Q: What does MACE-MPA-0 (machine-learned potential) give for CeCo2GeSi (space group I4mm)?
A: The K0 is 120 GPa.

Task: estimate the DFT-PBEsol result for Sr2RuFeO6 (space group P4/mmm).
Answer: D(E) averaged from about 0.2 eV below to about 0.2 eV above EF 0.445 states/eV per atom and largest atomic spin magnetic moment 2.804 μ_B

Q: What does optB88-vdW give for Ti2Cl3I3 (space group Amm2) (uniaxially strained by +0.5% along [100])?
A: The largest atomic spin magnetic moment is 0.000 μ_B.

Task: estimate the AM05 result for TiTa2 (space group Fd-3m) (remark: doubtful).
Answer: atomic volume 18 Å^3/atom

Task: estimate the DFT-PBEsol result for hafnium monosilicide (space group Pm-3m).
Answer: density of states at the Fermi level 1.258 states/eV per atom and structural energy difference relative to the Pnma form 573.7 meV atom⁻¹

Task: estimate the DFT-PBE result for InGaAsSb (space group Pmm2) (+2.4% biaxial strain in (001), no Poisson relaxation).
Answer: mean nearest-neighbour (NN) spacing 2.672 angstrom, minimum first-shell distance around Ga 2.617 angstrom and distance from gallium to the furthest atom in its first coordination sphere 2.723 angstrom

Task: estimate the SevenNet-0 (machine-learned potential) result for 2H-elemental silicon (+3.6% equibiaxial strain in (0001)) (remark: without LO-TO splitting).
Answer: highest-frequency Γ mode without LO–TO splitting 401 1/cm
Measurements on unstrained Si (4-layer polytype, P63/mmc) find a highest zone-centre phonon of 516 cm⁻¹ (powder, Raman at room temperature).

Task: estimate the DFT-PBEsol result for AlGa3O6 (space group R3) (-1.6% equibiaxial strain in (10-10)).
Answer: unit-cell parameter c 13.13 angstrom, ρ_calc 5.964 g/cm^3, mean nearest-neighbour (NN) spacing 1.889 angstrom, minimum first-shell distance around O 1.855 angstrom, distance from oxygen to the furthest atom in its first coordination sphere 2.115 angstrom and εzz (z normal to the (10-10) plane) 1.291 %

Q: What does TPSS give for cubic perovskite lead metastannate?
A: The atomic volume is 14 Å^3/atom.
Experimentally, PbSnO3 (Fd-3m) has a volume of 15.39 Å³/atom (diffraction).

Q: What does DFT-PBEsol give for In3GaO6 (space group R3) (-1.5% equibiaxial strain in (0001))?
A: The atomic volume is 12 Å^3/atom.

Q: What does DFT (LDA) give for rhombohedral indium sesquioxide?
A: The E_form is -1.8 eV per atom.
In the lab, it shows a formation enthalpy of -925.92 kJ/mol (α, 298 K).

Q: What does DFT (LDA) give for rock-salt caesium hydride?
A: The atomic volume is 28 Å^3/atom.
Experiment gives CsH (Fm-3m) a volume of 32.40 Å³/atom (diffraction).

Task: estimate the DFT-PBE result for HfMoFe2Sb2 (space group R3m) (+0.5% equibiaxial strain in (0001)).
Answer: calculated VBM–CBM gap 0.4 eV

Q: What does WC give for B2 ScRu (space group Pm-3m) (uniaxially strained by -3.6% along [001])?
A: The atomic volume is 16 Å^3/atom.
Experiment gives unstrained ScRu (Pm-3m) a volume of 16.43 Å³/atom (diffraction).

Q: What does optB88-vdW give for chromic anhydride (space group Ama2) (uniaxially strained by +2% along [100]) (remark: doubtful)?
A: The hole effective mass (harmonic mean over directions) is 2.159 m_0.

Task: estimate the DFT-PBE result for In3B2As5 (space group R3m) (remark: doubtful: it includes the strain energy of another functional's geometry).
Answer: E_form 0.2 eV per atom

Task: estimate the MACE-MPA-0 (machine-learned potential) result for Ba2CdHgSe4 (space group Pmn21) (remark: without LO-TO splitting).
Answer: highest-frequency Γ mode without LO–TO splitting 190 1/cm

Q: What does DFT-PBEsol give for a sheet of BiInS3 (remark: doubtful)?
A: The ionization potential is 6.2 eV.

Q: What does DFT-PBEsol give for face-centered cubic platinum?
A: The D(E) averaged from about 0.2 eV below to about 0.2 eV above EF is 1.780 states/eV per atom, the mean Fermi velocity ⟨vF⟩ is 4.393 10⁵ m/s, the shear modulus (VRH average) is 66.73 GPa, the isotropic Young's modulus in the Voigt–Reuss–Hill (VRH) scheme is 186.0 GPa, the elastic modulus C44 is 78.54 GPa and the transverse elastic wave velocity in the polycrystal is 1.756 km/s.
In experiments on Pt (Fm-3m), the shear modulus is 64 GPa (approximate, sample dependent), the Young's modulus is 171 GPa (298 K, commercially pure), the C44 is 77 GPa (extrapolated to 0 K) and the transverse speed of sound is 1730 m/s, or 1.73 km/s (293 K).

Task: estimate the DFT-PBEsol result for Sn3GeO8 (space group Cmmm) (uniaxially strained by -1% along [010]).
Answer: conduction-band effective mass 0.18 m_0

Q: What does DFT-PBEsol give for Ba3Zr2HfO9 (space group P4/mmm)?
A: The ρ_calc is 6.998 g/cm^3, the mean nearest-neighbour (NN) spacing is 2.253 angstrom, the unit-cell parameter a is 4.170 angstrom, the unit-cell parameter c is 12.51 angstrom and the average distance from the Hf site to its 6 nearest neighbors is 2.079 angstrom.

Q: What does PBE+D3(BJ) give for Nb3MoS7Se (space group P3m1)?
A: The atomic volume is 19 Å^3/atom.

Q: What does r²SCAN+rVV10 give for CoAgCu2 (space group Pmm2) (uniaxially strained by +1.6% along [001])?
A: The D(E) averaged from about 0.2 eV below to about 0.2 eV above EF is 0.859 states/eV per atom, the mean Fermi velocity ⟨vF⟩ is 2.933 10⁵ m/s, the degree of spin polarisation around EF is -65.71 % and the largest atomic spin magnetic moment is 1.821 μ_B.

Q: What does PBE+U give for FeCr3O7 (space group R-3)?
A: The unit-cell parameter a is 7.833 angstrom and the unit-cell parameter c is 14.47 angstrom.

Q: What does SevenNet-l3i5+D3(BJ) (machine-learned potential) give for Na3LiS4 (space group P-3m1) (+1.2% equibiaxial strain in (0001))?
A: The E_strained − E_unstrained is 1.235 meV atom⁻¹ and the mean in-plane stress (negative in compression) is 0.822 GPa.

Q: What does GW (G0W0 from PBEsol) give for anatase-type zirconium oxide (+3% [001] uniaxial strain, lateral dimensions fixed)?
A: The calculated direct gap Eg,dir is 5.981 eV.
Measurements on unstrained ZrO2 (monoclinic, P21/c) find a smallest direct gap of 5.3 eV (electron energy loss spectroscopy).

Task: estimate the PBE+D3(BJ) result for MgAl2SnO6 (space group P-3m1).
Answer: atomic volume 11 Å^3/atom

Q: What does MACE-MPA-0 (machine-learned potential) give for IrOS (space group Cmmm) (remark: without LO-TO splitting)?
A: The highest-frequency Γ mode without LO–TO splitting is 556 1/cm.

Q: What does DFT-PBEsol give for Al2CS (space group P3m1) (in the unit cell of Ga2CS)?
A: The Debye temperature from elastic constants is 612.4 K.

Task: estimate the PBE+D3(BJ) result for CaBe2As2 (space group P-3m1).
Answer: atomic volume 17 Å^3/atom

Task: estimate the MACE-MPA-0 (machine-learned potential) result for TiGeSi (space group C2/c).
Answer: atomic volume 15 Å^3/atom

Q: What does DFT-r2SCAN give for Cu2Te (space group Cmcm)?
A: The ρ_calc is 6.812 g/cm^3, the mean nearest-neighbour (NN) spacing is 2.492 angstrom, the unit-cell parameter a is 4.183 angstrom, the b lattice parameter is 8.071 angstrom, the unit-cell parameter c is 7.356 angstrom and the average distance from the Te site to its 5 nearest neighbors is 2.522 angstrom.
Experiment gives Cu2Te (hexagonal, P6/mmm) a density of 7.41 g/cm³ (calculated density).